First-principles data

Formula, Symmetry, System, expt., Functional, Remark, Result
HfTi5N6, C2/m, +0.8% biaxial strain in the (010) plane, -, RPBE, -, "density of states within about 0.4 eV of the Fermi level 0.447 states/eV per atom; energy relative to the unstrained cell 2.116 meV/atom; mean in-plane stress, positive in tension 4.034 GPa"
NaLaPt10, P6/mmm, -, -, DFT-PBEsol, -, volume 17.9 Å³ per atom
HfSi3O8, C222, -, -, DFT-r2SCAN, -, static dielectric constant 17.1
Sn5C3, P-43m, -, -, DFT (LDA), -, Vickers hardness (empirical estimate) 7.937 GPa; longitudinal speed of sound in a polycrystal 4.962 km/s; transverse speed of sound in a polycrystal 2.769 km/s; elastic Debye temperature 343.6 K
BaScMn4O7, C2, -, -, PBE+U, -, magnetic moment 0.00 μB per atom
TaTiSi2, Pmmm, -, -, DFT-PBE, -, transverse speed of sound in a polycrystal 3.074 km/s; elastic Debye temperature 411.7 K
AgCu2Al, R-3m, under an applied pressure of 4.5 GPa, -, SevenNet-l3i5 (machine-learned potential), -, volume 13.6 Å³ per atom
LiW3S6, P-3m1, -, -, DFT (LDA), doubtful: it includes the strain energy of another functional's geometry, formation energy -0.87 eV per atom
Sr2TiNbO6, P4/mmm, -, -, DFT-PBEsol, -, lattice constant a 3.959 Å; lattice constant c 7.923 Å; density 5.510 g/cm³; mean distance to the nearest neighbour 2.124 Å; shortest distance from Ti to its first shell of neighbours 1.971 Å; longest distance from Ti to its first shell of neighbours 1.979 Å
Li2SnN2, P-3m1, sheared by +1.12% between the [0001] and [1-100] axes, -, PBE0, -, calculated band gap 3.90 eV
ReMn3Zn4, P4/mmm, -, -, DFT-PBEsol, -, magnetic moment 1.20 μB per atom
silicon dioxide, P6222, biaxially strained by +1.2% in the (0001) plane, -, non-SCC DFTB (tight binding), -, "energy relative to the unstrained cell 1.620 meV/atom; mean in-plane stress, positive in tension 1.660 GPa"
TlInS3, R3m, biaxially strained by +2% in the (0001) plane, -, vdW-DF, -, "energy relative to the unstrained cell 6.079 meV/atom; mean in-plane stress, positive in tension 1.818 GPa"
HfZrO4, P-4m2, +1.2% biaxial strain in the (001) plane, -, DFT-PBE, -, "energy relative to the unstrained cell 5.267 meV/atom; mean in-plane stress, positive in tension 6.265 GPa"
PdFe2CoNi8, P4/mmm, -, -, DFT-PBE, -, formation energy -0.04 eV per atom
Zr3Mo2N5, R-3m, -, -, PET-OMat-S (machine-learned potential), without LO-TO splitting, highest zone-center phonon 546 cm⁻¹
Si2SSe3, C2, -, -, LAK, doubtful: it includes the strain energy of another functional's geometry, formation energy -0.52 eV per atom
CuInW2O8, P2, -, CuInW2O8 (C2/c): volume = 11.68 Å³/atom (diffraction), DFT (LDA), -, volume 11.2 Å³ per atom
zinc-blende CdTe, F-43m, -, "longitudinal speed of sound = 3.35 km/s (zincblende), transverse speed of sound = 1.7 km/s (zincblende, 300 K), Debye temperature = 162 K (cubic, 300 K)", SevenNet-l3i5 (machine-learned potential), -, longitudinal speed of sound in a polycrystal 3.055 km/s; transverse speed of sound in a polycrystal 1.455 km/s; elastic Debye temperature 147.1 K
KRbCu2F6, Fm-3m, -, -, DFT-PBE, -, formation energy -2.07 eV per atom
Ga2AsP, P21/m, -, "Ga2AsP (alloy, F-43m): band gap = 2.0 eV (300 K)", HSE06@PBE, -, calculated band gap 1.03 eV
LiNaBr2, P4/mmm, -, -, PET-OMAD-S (machine-learned potential), -, lowest optical phonon at the zone centre (negative if imaginary) -148.4 cm⁻¹
PtAl5, P4/mmm, at the lattice parameters of NiAl5, -, DFT-PBE, -, "resistivity times mean free path, ρλ (along c) 13.67 10⁻¹⁶ Ω m²"
WMo2ReS8, P-6m2, -, -, GFN1-xTB (tight binding), doubtful: it relaxed to a cell whose proportions differ from the given one's by over 8%, volume 17.5 Å³ per atom